Calculated properties

monoclinic dicopper tin trisulfide, using the r²SCAN-relaxed structure
functional: HSE06 with spin-orbit coupling
computed band gap: 0.57 eV

InP (indium phosphide)
functional: SCAN
elastic constant C33: 98.9 GPa
elastic constant C44: 47.6 GPa
elastic constant C66: 47.6 GPa
experiment: C44 = 45.6 GPa

Rb2ZrF6 (rubidium hexafluorozirconate) (P-3m1, trigonal)
functional: MS2
energy of formation: -3.39 eV per atom

MnP-type NiSi (Pnma)
functional: MS2
lattice constant a: 5.115 Å
lattice constant b: 3.350 Å
lattice constant c: 5.522 Å
experiment: a = 5.182, b = 3.334, c = 5.619 Å (powder X-ray diffraction, on the paper's own axes)

hexagonal lanthanum oxide
functional: r²SCAN+D3
elastic constant C33: 134 GPa
elastic constant C44: 66.9 GPa
elastic constant C66: 43.6 GPa

Be (P63/mmc)
functional: B3LYP
elastic constant C33: 385 GPa
elastic constant C44: 179 GPa
elastic constant C66: 143 GPa
experiment: C33 = 336.4 GPa (hcp, single crystal), C44 = 162.5 GPa (single crystal, 298 K, adiabatic), C66 = 132.8 GPa (hexagonal, single crystal, 298 K)

Cu2MnIn (Fm-3m)
functional: vdW-DF-cx
spin moment of Mn: 3.55 μB

AlNTi2 (P63/mmc, hexagonal)
functional: HSEsol
energy of formation: -1.35 eV per atom

LiF (lithium fluoride)
functional: PET-OMat (a learned potential that was trained on PBE), at its own relaxed structure and not DFT's
volume: 8.4 Å³ per atom
experiment: volume = 8.17 Å³/atom (diffraction)

sulvanite-type copper niobium sulfide
functional: r²SCAN0
volume: 21.1 Å³ per atom
experiment: volume = 20.80 Å³/atom (294 K, diffraction)

monoclinic germanium phosphide
functional: BEEF-vdW, with its ensemble's spread
energy of formation: -0.02 eV per atom
experiment: formation enthalpy = -21 kJ/mol (298.15 K)

B2 HoRh
functional: revTPSS
volume: 19.0 Å³ per atom
experiment: volume = 19.26 Å³/atom (diffraction)

TlBiS2 (thallium bismuth sulfide) (R-3m, rhombohedral)
functional: r²SCAN+D3
lattice constant a: 4.095 Å
lattice constant c: 22.115 Å
experiment: a = 4.15 Å (rhombohedral)

α-zirconium monosilicide (Pnma, orthorhombic)
functional: vdW-DF-cx
lattice constant a: 6.972 Å
lattice constant b: 3.779 Å
lattice constant c: 5.294 Å
experiment: a = 6.968, b = 3.778, c = 5.291 Å (diffraction, on the paper's own axes)

PtS (platinum(II) sulfide) (P42/mmc, tetragonal), using the r²SCAN-relaxed structure
functional: G0W0 from HSE06
computed least direct gap: 1.89 eV
experiment: optical gap = 0.8 eV (300 K, direct)

LaPO4 (P21/c)
functional: GGA-PBEsol
volume: 12.7 Å³ per atom
experiment: volume = 12.66 Å³/atom (diffraction)

stibnite antimony trisulfide (Pnma, orthorhombic)
functional: r²SCAN
longitudinal speed of sound: 3.01 km/s

Ge2Hf3 (P4/mbm, tetragonal)
functional: AM05
lattice constant a: 7.078 Å
lattice constant c: 3.645 Å
experiment: a = 7.06, c = 3.72 Å (U3Si2 type)

antifluorite magnesium germanide, using the r²SCAN-relaxed structure
functional: QSGW with the vertex
computed band gap: 0.74 eV
experiment: band gap = 0.55 eV (cubic)

B2 AlPd
functional: r²SCAN+D3
energy of formation: -0.90 eV per atom
experiment: AlPd (phase not stated): formation enthalpy = -180 kJ/mol

GdSi (gadolinium monosilicide) (Pnma, orthorhombic)
functional: vdW-DF3-opt2
volume: 22.0 Å³ per atom
experiment: volume = 22.12 Å³/atom (diffraction)

CrF3 (chromium(III) fluoride) (R-3c, rhombohedral)
functional: r²SCAN
lattice constant a: 4.947 Å
lattice constant c: 13.251 Å
experiment: a = 4.98, c = 13.22 Å (trigonal)

chalcopyrite silver indium selenide
functional: optB88-vdW
volume: 28.7 Å³ per atom
experiment: volume = 27.00 Å³/atom (diffraction)

rock-salt EuS (Fm-3m)
functional: B3LYP
computed least direct gap: 1.49 eV

wurtz-kesterite Li2Se4SnZn
functional: HSE06+D3
energy of formation: -0.94 eV per atom

chalcopyrite copper gallium telluride (I-42d, tetragonal)
functional: r²SCAN
volume: 27.3 Å³ per atom

Fe2P-type GePt2
functional: PET-MAD (a learned potential that was trained on r²SCAN), at its own relaxed structure and not DFT's
volume: 15.6 Å³ per atom

Cu2ZnSiS4 (Pmn21), on the r2SCAN structure
functional: B3LYP
computed band gap: 3.00 eV
experiment: band gap = 2.94 eV (orthorhombic, wurtzite-derived)

Bi7F11O5 (C2, monoclinic), using the r²SCAN-relaxed structure
functional: QSGW with the vertex
computed band gap: 6.84 eV
experiment: band gap = 4.05 eV (UV-vis diffuse reflectance)

EuGeK2Se5 (P21/c, monoclinic)
functional: GGA-PBE
remark: it relaxed far from the starting structure
volume: 30.0 Å³ per atom
experiment: volume = 29.22 Å³/atom (167 K, diffraction)

ThSi2 (P6/mmm)
functional: vdW-DF3-opt2
energy of formation: -0.62 eV per atom
experiment: formation enthalpy = -174.1 kJ/mol (hexagonal, 298 K)

rutile NiF2 (P42/mnm)
functional: RPBE
longitudinal speed of sound: 5.66 km/s
transverse speed of sound: 2.96 km/s
Debye temperature: 422 K
experiment: longitudinal speed of sound = 6.147 km/s (rutile, 300 K, isotropic Hill average from single-crystal elastic constants, ultrasonic pulse), transverse speed of sound = 3.088 km/s (rutile, 300 K, isotropic Hill average from single-crystal elastic constants, ultrasonic pulse), Debye temperature = 461.9 K (rutile, 300 K, from elastic constants, from Hill average sound velocities at room temperature, ultrasonic pulse)